Computed values

Ge2SSe [Pm], +2% biaxial strain in the (001) plane / LDA / calculated bandgap energy: 0.97 eV; vs measured: unstrained Ge2SSe (alloy, Pnma): band gap = 1.28 eV (optical absorption)
ordered Sn0.2Si0.8C [P3m1, trigonal], -3% [1-100] uniaxial strain, lateral dimensions fixed / HSE / calculated bandgap energy: 1.12 eV
Ga2AlN2P [P3m1, trigonal], +1.5% biaxial (0001) strain at constant perpendicular cell length / optB88-vdW / calculated bandgap energy: 0.00 eV
ordered Ta0.25Nb0.75C [Pmm2, orthorhombic], same cell size and shape as TaNb3N4 / GGA-PBEsol / calculated bandgap energy: 0.00 eV
cubic BaSnO3 [Pm-3m, cubic], -1% uniaxial deformation along [001] / PBE+SOC / calculated bandgap energy: 0.38 eV; vs measured: unstrained BaSnO3 (perovskite, Pm-3m): band gap = 3.1 eV
ordered RuGe0.25Si0.75 [R3, rhombohedral] / B3PW91 / calculated bandgap energy: 1.11 eV
ScBiSe2Te [R3m, rhombohedral] / HSE / calculated bandgap energy: 1.19 eV
WMoS2Se2 [Cm] / GFN1-xTB (tight binding) / calculated bandgap energy: 1.41 eV; vs measured: WMoS2Se2 (alloy, P63/mmc): optical gap = 1.74 eV (nanostructure, UV-Vis absorbance)
ordered WSe0.25Te1.75 [P3m1, trigonal] / HSE06@PBE / calculated bandgap energy: 1.04 eV
Mo2SSe2Te [P3m1, trigonal] / GW (G0W0 from PBE) (remark: doubtful) / calculated bandgap energy: 0.93 eV
Al3PAs2 [I-4m2], +2.25% uniaxial strain along [100] / PBE+D3(BJ) / calculated bandgap energy: 1.40 eV
ordered Sc0.75Ga0.25N [R-3m, rhombohedral], same cell size and shape as Sc3InN4 / PBE0 / calculated bandgap energy: 2.33 eV
CaAl2ZrO6 [P4/mmm, tetragonal], same cell size and shape as SrAl2ZrO6 / HSE06@PBE / calculated bandgap energy: 3.60 eV
Cu2SnWO6 [R-3, rhombohedral] / GGA-PBEsol / calculated bandgap energy: 0.64 eV
21R-SiC, +4.5% uniaxial deformation along [0001] / GGA-PBEsol / calculated bandgap energy: 1.54 eV; vs measured: unstrained SiC (21R, R3m): band gap = 2.86 eV (4.2 K, indirect, exciton gap (exciton binding energy not added))
NaLi2F3 [Immm, orthorhombic], under 6 GPa / PBE+D3(BJ) / calculated bandgap energy: 8.25 eV
IrSi [P213, cubic] / r2SCAN+SOC / calculated bandgap energy: 0.00 eV
MgCNi3 [Pm-3m] / WC / calculated bandgap energy: 0.00 eV; vs measured: band gap = 0 eV (perovskite, a metal, no gap)
Sn2CO6 [C222, orthorhombic] / HSE06@PBE / calculated bandgap energy: 3.32 eV
Na2ZnSiO4 [C2221, orthorhombic] / GGA-PBEsol / calculated bandgap energy: 3.16 eV
TaAs [I41md] / rev-vdW-DF2 / calculated bandgap energy: 0.00 eV
wurtzite InSb, +1% biaxial (11-20) strain at constant perpendicular cell length / PBE+D3(BJ) / calculated bandgap energy: 0.00 eV; vs measured: unstrained InSb (F-43m): band gap = 0.16 eV
GeS [R3m] / GGA-PBE / calculated bandgap energy: 0.51 eV; vs measured: GeS (orthorhombic): band gap = 1.6 eV (indirect)
InAs / revPBE+D3(BJ) / calculated bandgap energy: 0.00 eV; vs measured: band gap = 0.35 eV (298 K)
ScAlSi2O7 [C2, monoclinic] / GGA-PBE / calculated bandgap energy: 4.59 eV
WMn3Co4P4 [Pm, monoclinic], +2.25% biaxial strain parallel to (100) / GGA-PBE / calculated bandgap energy: 0.00 eV
BN [P-6m2] / HSE06@PBE / calculated bandgap energy: 5.65 eV; vs measured: optical gap = 6.04 eV (deep-UV cryogenic micro-photoluminescence of the exciton)
MoIrSiGe [Pmm2, orthorhombic], under 3 GPa / LAK / calculated bandgap energy: 0.00 eV
ZnTe [P63mc, hexagonal], relaxed from P63mc polymorph 2 / GGA-PBEsol / calculated bandgap energy: 1.26 eV; vs measured: ZnTe (zinc blende, F-43m): band gap = 2.25 eV
WTaCN [Pm, monoclinic], +3% biaxial strain parallel to (001) / GGA-PBEsol / calculated bandgap energy: 0.00 eV
epsilon-FeSi / HSE (remark: doubtful: the step to a band edge, which was taken from another method's bands, may not hold here) / calculated bandgap energy: 1.44 eV; vs measured: band gap = 0.04 eV (approximate value, correlation-induced gap)
IrBiS [Pmn21, orthorhombic] / r2SCAN+rVV10 / calculated bandgap energy: 0.00 eV